First-principles data

Q: What does PBEsol give for LaZn3Pt2 in P6/mmm, no. 191?
A: The volume per atom is 18 Å^3/atom.

Q: What does PET-MAD-S 1.6 (machine-learned potential) give for ZnS in R3m, no. 160?
A: The volume per atom is 20 Å^3/atom.
In the lab, ZnS (4-layer polytype, P63mc) shows a volume of 19.81 Å³/atom (diffraction).

Q: What does PET-OMAD-S (machine-learned potential) give for Ta2NbC3 in Immm, no. 71?
A: The volume per atom is 11 Å^3/atom.

Q: What does PBE+D3(BJ) give for CdTiCl6 in C2, no. 5?
A: The volume per atom is 26 Å^3/atom.